{"compound": "SnPbGeSiO₈", "space_group": "Pmmm", "method": "LAK", "computed band gap [eV]": 0.91}
{"compound": "In2AlPAs2", "space_group": "Imm2", "system": "(010) surface, 12.5 Å film", "method": "SCAN", "electron affinity [eV]": 3.81}
{"compound": "ordered PtTe₁.₇₅S₀.₂₅", "space_group": "P3m1", "method": "r²SCAN+D3(BJ)-ATM+SOC", "density of states within about 0.4 eV of the Fermi level [states/eV per atom]": 0.370}
{"compound": "Li₂SbAsO₆", "space_group": "R3", "method": "DFT (r2SCAN)", "formation energy [eV/atom]": -1.83}
{"compound": "(11-20) Ge₂SiC surface", "space_group": "P3m1", "system": "5.3 Å thick film", "method": "DFT-PBEsol", "mean distance to the nearest neighbour [Å]": 2.071, "distance between the film's outermost nuclei [Å]": 4.822, "shortest distance between two atoms [Å]": 1.624}
{"compound": "MgCrO₄", "space_group": "Cmcm", "method": "MACE-MPA-0 (machine-learned potential)", "volume [Å³/atom]": 12.7, "measured": "volume 11.78 Å³/atom (diffraction)"}
{"compound": "GaAlAsSb", "space_group": "Pmm2", "system": "Sn on the Sb site (Sn_Sb), biaxial ε_∥ = -3% on (001) ≡ {001}_tet, doping level 1/8", "method": "DFT (LDA)", "remark": "doubtful", "net spin moment of the cell [μB]": 0.000, "largest spin moment on one atom [μB]": 0.000}
{"compound": "Sb₂SeTe₂", "space_group": "R3m", "system": "free-standing 2D crystal, 1-layer", "method": "PBE+D3(BJ)", "remark": "doubtful", "electron affinity [eV]": 4.55}
{"compound": "(100) TiVSi₂ surface", "space_group": "Immm", "system": "5.1 Å thick film", "method": "DFT-PBEsol", "computed band gap [eV]": 0.00}
{"compound": "Zr₃NbC₄", "space_group": "R-3m", "system": "N on the C site (N_C) (next to 6 Zr), 1 out of 16", "method": "PET-MAD-S 1.6 (machine-learned potential)", "substitution energy [eV]": -2.31}
{"compound": "HfTi₂NbN₄", "space_group": "C2/m", "method": "PET-OMat-S (machine-learned potential)", "formation energy [eV/atom]": -1.58}
{"compound": "Li₂TaNbO₆", "space_group": "R3", "method": "DFT (r2SCAN)", "elastic Debye temperature [K]": 545.6}
{"compound": "NbMoSe₃Te", "space_group": "P3m1", "system": "Cl on the Se site (Cl_Se) (site 1 of 3), 1 out of 12", "method": "r²SCAN+D3(BJ)", "remark": "doubtful: the cells may differ in a second way, such as a distortion that only some of them made, so their differences needn't come from the stated change", "density of states within about 0.4 eV of the Fermi level [states/eV per atom]": 0.539}
{"compound": "ordered In₀.₅Ga₀.₅Se", "space_group": "P-3m1", "system": "free-standing 2D crystal, 3 layers thick", "method": "r²SCAN+rVV10", "computed band gap [eV]": 1.31}
{"compound": "Zr₂TiSSe₅", "space_group": "Cm", "system": "free-standing 2D crystal, 2 layers thick", "method": "PBE+D3(BJ)", "mean distance to the nearest neighbour [Å]": 2.574, "height between the outermost atoms [Å]": 9.259, "mean spacing of the layers [Å]": 5.968}
{"compound": "trigonal Te", "space_group": "P3₁21", "system": "neutral O interstitial (Oᵢ), simulation box of 27 atoms", "method": "PBE+D3(BJ)", "largest shift of a host atom [Å]": 0.417}
{"compound": "BaCdO₂", "space_group": "P4/mmm", "method": "PBE+D3(BJ)", "elastic Debye temperature [K]": 319.1}
{"compound": "InNbSe₂Te₂", "space_group": "P2/m", "method": "DFT (LDA)", "density of states within about 0.4 eV of the Fermi level [states/eV per atom]": 0.457, "shear modulus (Hill average) [GPa]": 22.14, "Young's modulus (Hill average) [GPa]": 57.56, "Poisson's ratio (Hill average)": 0.300}
{"compound": "AlN", "space_group": "F-43m", "system": "(110) surface, 10.9 Å film", "method": "HSE06@PBE", "computed smallest direct gap [eV]": 4.040, "measured": "AlN (F-43m): smallest direct gap 5.93 eV (film, spectroscopic ellipsometry)"}
{"compound": "Nb₂MoReS₈", "space_group": "Pmm2", "system": "neutral Nb vacancy (V_Nb) (site 2 of 2), supercell size: 24 atoms, reference: pure elements", "method": "PBE+D3(BJ)", "formation energy [eV]": 7.45}
{"compound": "β-GaS", "space_group": "P6₃/mmc", "system": "free-standing 2D crystal, 1-layer", "method": "PBE0@PBE", "electron affinity [eV]": 3.16}
{"compound": "wurtzite ZnSe", "space_group": "P6₃mc", "method": "MACE-MPA-0 (machine-learned potential)", "formation energy [eV/atom]": -0.73, "measured": "ZnSe (F-43m): formation enthalpy -164.54 kJ/mol, or -0.85267 eV/atom (298 K)"}
{"compound": "In₃Al₃P₂Sb₄", "space_group": "P3m1", "system": "Si on the P site (Si_P) (next to 4 Al), doped with 16.7% silicon", "method": "DFT-PBEsol", "remark": "doubtful: differences from other cells or methods may come from unequal k-meshes, smearings or other settings", "net spin moment of the cell [μB]": 0.015, "largest spin moment on one atom [μB]": 0.002}
{"compound": "ZrTi2TaSi8", "space_group": "Pmm2", "method": "rVV10", "remark": "doubtful: it includes the strain energy of another functional's geometry", "formation energy [eV/atom]": -0.38}